Simulation summary

We ran HSE06 on orthorhombic inverse perovskite Ca₃SiO [Pnma, no. 62] and found that its calculated bandgap energy is 0.71 eV. In experiments on it, the band gap is 0.87 eV (powder, diffuse reflectance).
We ran DD-r2SCANH on a neutral Ca monovacancy in CaSnO₃ (calcium stannate) [P2₁/c, no. 14] (40-atom simulation cell) and found that its calculated max. energy gap near E_F is 2.209 eV, its calculated E_LUMO − E_HOMO is 1.764 eV, its total magnetization of the cell is 2 Bohr magnetons and its highest spin magnetic moment among all atomic sites is 0.787 Bohr magnetons. When undoped CaSnO3 (Pnma) is measured, the optical gap is 4.44 eV (at an unstated temperature).
We ran optB88-vdW on a (101̄0) slab of Hf₂VN₃ [P3̄m1, no. 164] (film thickness 10.8 Å) (remark: doubtful) and found that its work function Φ is 4.06 eV.
When an O-for-F substitution in BaRhF₆ (barium hexafluororhodate(IV)) [R3̄m, no. 166] (doped with 16.7% oxygen) is calculated with r2SCAN+SOC, the D(E) averaged from about 0.4 eV below to about 0.4 eV above E_F is 0.013 states/eV per atom, the total magnetization of the cell is 1.994 Bohr magnetons, the highest spin magnetic moment among all atomic sites is 0.919 Bohr magnetons and the maximum magnitude of the site-projected orbital moment is 0.016 Bohr magnetons.
When an In-for-Pd substitution in CaPt₃PdB [P6/mmm, no. 191] (1/6 substitution) is calculated with r2SCAN (remark: doubtful), the substitution energy E_sub is -1.22 eV.
We ran HSE06 on ZrO2 [Pca21] and found that its calculated max. energy gap near E_F is 5.545 eV and its calculated E_LUMO − E_HOMO is 5.545 eV. When ZrO2 (phase not stated) is measured, the band gap is 5.8 eV.
We ran PBEsol on a neutral Ni monovacancy in NiSn₂ [Fm3̄m, no. 225] (24-atom supercell, Ni-rich conditions) and found that its formation energy E_f is 0.97 eV.
We ran HISS on a (100) slab of InTaO₄ (indium tantalate) [Cmmm, no. 65] (film thickness 6.8 Å) and found that its IP is 9.07 eV.